Task: estimate the HSE06 result for Co2InZr in Immm, no. 71.
Answer: net magnetic moment μ 0.80 μ_B/atom

Task: estimate the PBEsol result for Zr2MnZn3 in R-3m.
Answer: net magnetic moment μ 0.00 μ_B/atom

Task: estimate the HSE06 result for SbSeY2 in P4/mmm, no. 123.
Answer: compression modulus 72 GPa

Task: estimate the HSE12 result for Al3InN5Sc in R3m, no. 160.
Answer: theoretical minimum vertical band gap 3.151 eV

Q: What does PBEsol give for Mg2Pd3Sb in P-3m1, no. 164 ((0001)-plane biaxial strain: -2.4%)?
A: The electronic DOS in a window of about ±0.2 eV centered on the Fermi energy is 0.346 states/eV per atom, the ΔE vs. the undeformed cell is 13.71 meV per atom and the mean in-plane normal stress in the tension-positive convention is -5.666 GPa.

Task: estimate the PBEsol+DMFT result for Cs2H4Pd in P42/mnm, no. 136.
Answer: maximum long-time d-shell magnetic moment in the paramagnetic phase 0.008 Bohr magnetons and largest instantaneous d-electron local moment 0.658 Bohr magnetons

Q: What does PBEsol give for BiIn2O6Sb in Pmn21, no. 31 (remark: doubtful)?
A: The orientationally averaged effective hole mass (harmonic average) is 3.080 mₑ.

Q: What does r2SCAN give for Ba2O6PbZr in I4/m, no. 87?
A: The theoretical E_gap is 2.49 eV.

Task: estimate the HSE06+D3 result for BrFISc in R3m, no. 160.
Answer: theoretical E_gap 2.66 eV

Task: estimate the HISS+SOC result for Ba2GaO6Sb in Fm-3m, no. 225.
Answer: wavenumber of the lowest-lying optical phonon at the Brillouin zone centre (negative if imaginary) 139.6 cm-1

Task: estimate the PBEsol result for As2Mg4PRb in P4/mmm, no. 123.
Answer: orientationally averaged effective hole mass (harmonic average) 0.696 mₑ, Hill shear modulus 17.25 GPa, isotropic Young's modulus in the Voigt–Reuss–Hill (VRH) scheme 43.25 GPa, C11 85.11 GPa and C12 14.66 GPa

Task: estimate the MACE-MPA-0 (machine-learned potential) result for AgGaTe2 in I-42d.
Answer: cell volume per atom 31.8 Å3/atom
When it is measured, the volume is 29.51 Å³/atom (diffraction).

Task: estimate the PBEsol result for CuHf3N4 in Pm-3m, no. 221.
Answer: cell volume per atom 11.0 Å3/atom

Task: estimate the HSE06+D3(BJ) result for GeInTe3 in P-31m, no. 162.
Answer: theoretical E_gap 0.68 eV

Q: What does r²SCAN+D3(BJ) give for Pt3SSe2Te3 in P3m1, no. 156 (+3% [1-100] uniaxial strain, lateral dimensions fixed)?
A: The average nearest-neighbor distance ⟨d_NN⟩ is 2.588 Å, the shortest Te nearest-neighbour distance is 2.631 Å and the maximum distance from Te to its first-shell neighbors is 2.667 Å.

Task: estimate the r2SCAN result for N4NbW2Zr in Pmm2, no. 25.
Answer: room-temperature resistivity 40.6 uOhm cm

Task: estimate the PET-OMAD-S (machine-learned potential) result for Cu2GaInSe2Te2 in C2, no. 5 ((001)-plane biaxial strain: +1.5%) (remark: without LO-TO splitting).
Answer: highest optical phonon frequency at Γ 202 cm-1

Q: What does r2SCAN give for AuGaZr2 in I4/mmm, no. 139?
A: The 300 K lattice-scattering resistivity in the basal plane is 30.25 uOhm cm, the phonon-limited resistivity along the c axis at 300 K is 51.48 uOhm cm, the e-ph coupling constant is 0.713 and the mean free path l_e of conduction electrons at 300 K is 2.987 nm.

Q: What does PBEsol give for Co2Pt in Cmcm, no. 63 (remark: without LO-TO splitting)?
A: The highest optical phonon frequency at Γ is 258 cm-1.

Task: estimate the PET-OMat-S (machine-learned potential) result for Au4Zr in I4/m, no. 87.
Answer: heat of formation -0.45 eV atom⁻¹

Q: What does r2SCAN give for Co6Ga4MnV in C2/m, no. 12 (remark: doubtful)?
A: The heat of formation is -0.23 eV atom⁻¹.

Q: What does rev-vdW-DF2 give for Ti2IrGe5 in C222?
A: The electronic DOS in a window of about ±0.2 eV centered on the Fermi energy is 0.508 states/eV per atom.

Task: estimate the r²SCAN-L result for BaCuScTe3 in Cmcm, no. 63 (remark: doubtful: it includes the strain energy of another functional's geometry).
Answer: heat of formation -1.31 eV atom⁻¹

Task: estimate the MACE-MPA-0 (machine-learned potential) result for CdMgPbTe4Zn in P2/m, no. 10.
Answer: cell volume per atom 29.6 Å3/atom

Task: estimate the r2SCAN result for AlIn2Ti2Zr in I4/mmm, no. 139.
Answer: cell volume per atom 19.0 Å3/atom

Task: estimate the PBEsol result for HgNa2Se4Sn in I-4, no. 82.
Answer: heat of formation -0.60 eV atom⁻¹

Q: What does LDA give for chalcopyrite copper gallium selenide in I-42d, no. 122?
A: The cell volume per atom is 21.3 Å3/atom.
As measured, it has a volume of 21.76 Å³/atom (293 K, diffraction).

Q: What does r2SCAN give for B2 CuPd in Pm-3m, no. 221?
A: The compression modulus is 174 GPa.

Q: What does r2SCAN give for Re2GaC in R3m?
A: The theoretical E_gap is 0.00 eV.

Q: What does PBEsol give for zinc-blende boron phosphide in F-43m, no. 216 (+2% [110] uniaxial strain, lateral dimensions fixed) (remark: without LO-TO splitting)?
A: The highest optical phonon frequency at Γ is 804 cm-1.
Experimentally, unstrained BP (zinc blende, F-43m) has a highest zone-centre phonon of 794 cm⁻¹ (300 K, Raman scattering).

Q: What does MACE-MPA-0 (machine-learned potential) give for TaW2Nb2 in I4/mmm?
A: The wavenumber of the lowest-lying optical phonon at the Brillouin zone centre (negative if imaginary) is 86.20 cm-1.

Task: estimate the LDA result for rock-salt tin monoselenide in Fm-3m, no. 225 (under uniaxial strain of -4.5% in the [111] direction) (remark: without LO-TO splitting).
Answer: highest optical phonon frequency at Γ 71 cm-1